Task: estimate the r²SCAN result for the (001) AuPd surface (Pmma).
Answer: E_surf 1.21 J/m2

Task: estimate the the study of doping limits (r²SCAN, against HSE06's band edges) result for AsMg₂P₃Sn₂ (C2).
Answer: n-type doping limit below the conduction band minimum 0.059 eV and p-type doping limit above the VBM 0.58 eV

Q: What does r²SCAN+rVV10 give for CuIn₃Sb₂Te₂ (C2)?
A: The net magnetization is 0.00 μ_B/atom.

Q: What does r²SCAN+rVV10 give for Bi₈Ca₃Pd₄ (Pbam)?
A: The average volume per atom is 25.7 Å3/atom.
In the lab, it shows a volume of 25.50 Å³/atom (diffraction).

Q: What does r²SCAN give for CaCdO₂ (R3̄m)?
A: The ΔH_f is -2.25 eV atom⁻¹.

Q: What does r²SCAN+rVV10 give for Mn2GaC MAX phase (P63/mmc)?
A: The density is 7.11 g cm⁻³, the E_hull (compound itself excluded from the hull) is -30 meV per atom, the crystal binding energy relative to isolated atoms is 4.62 eV atom⁻¹ and the electronic density of states at the Fermi level N(E_F) is 0.37 per eV per atom.
In experiments on Mn2GaC (P63/mmc), the density is 6.96 g/cm³ (theoretical density from lattice parameters).

Task: estimate the the study of a defect (r²SCAN, against HSE06's band edges) result for Lu on Si's site in Cu2ZnSiTe2Se2 (C2).
Answer: formation energy of the defect with the Fermi level at mid-gap, under growth conditions that favour it 1.60 eV

Task: estimate the r²SCAN+rVV10 result for a neutral missing In atom in In₂Se₄Te (I4/m).
Answer: vacancy-induced change in total magnetic moment 1 μ_B

Q: What does HSE06 give for OsZn8Ge7As12P4 (P1)?
A: The calculated band-gap energy is 0.87 eV.

Q: What does r²SCAN give for the (001) surface of Mg4VO5 (I4/m) (remark: on (001), next to V)?
A: The dissociation barrier of adsorbed H₂ (r2SCAN) is 0.92 eV, the r2SCAN E_act for surface dissociation of H₂ (gas-phase initial state) is 0.573 eV, the dissociative chemisorption energy of H₂ with fragments on neighbouring sites at the r²SCAN level is 0.41 eV and the r2SCAN transition-state energy for H₂ dissociation is 0.57 eV.

Task: estimate the r²SCAN result for BiGa₁₁Nb₁₈ (C2).
Answer: elastic shear modulus 97 GPa and Young's modulus 247 GPa

Q: What does r²SCAN+rVV10 give for Lu₆O₁₂W (R3̄)?
A: The elastic shear modulus is 78 GPa and the Young's modulus is 202 GPa.

Task: estimate the r²SCAN result for Y2Ni2Ga (Immm).
Answer: bulk elastic modulus 99 GPa

Task: estimate the HSE06 result for Cd₅S₄Se (Cmc2₁) (carriers: holes).
Answer: smallest principal hole effective mass (HSE06) 1.04 m_0, HSE06-calculated hole mass m_h along the highest-mass direction 1.47 m_0, HSE06 density-of-states hole mass m_dh 1.33 m_0, assured hole density-of-states effective mass (HSE06) 1.33 m_0, valence-band N_v*K* at the HSE06 level 1.2 and assured valence-band Fermi surface complexity factor N_v*K* from HSE06 1.2

Task: estimate the r²SCAN result for GdHgSn₂ (P4/mmm).
Answer: average volume per atom 25.0 Å3/atom

Task: estimate the r²SCAN result for HfMnSb₂ (P3̄m1).
Answer: bulk elastic modulus 68 GPa